Simulation summary

BaMg₂P₂ (space group Fddd) by PBEsol → V/N 24.9 Å3/atom
chalcopyrite AgAlS2 (space group I-42d) by r2SCAN+D3(BJ)-ATM → V/N 21.0 Å3/atom; vs observed: volume = 20.80 Å³/atom (diffraction)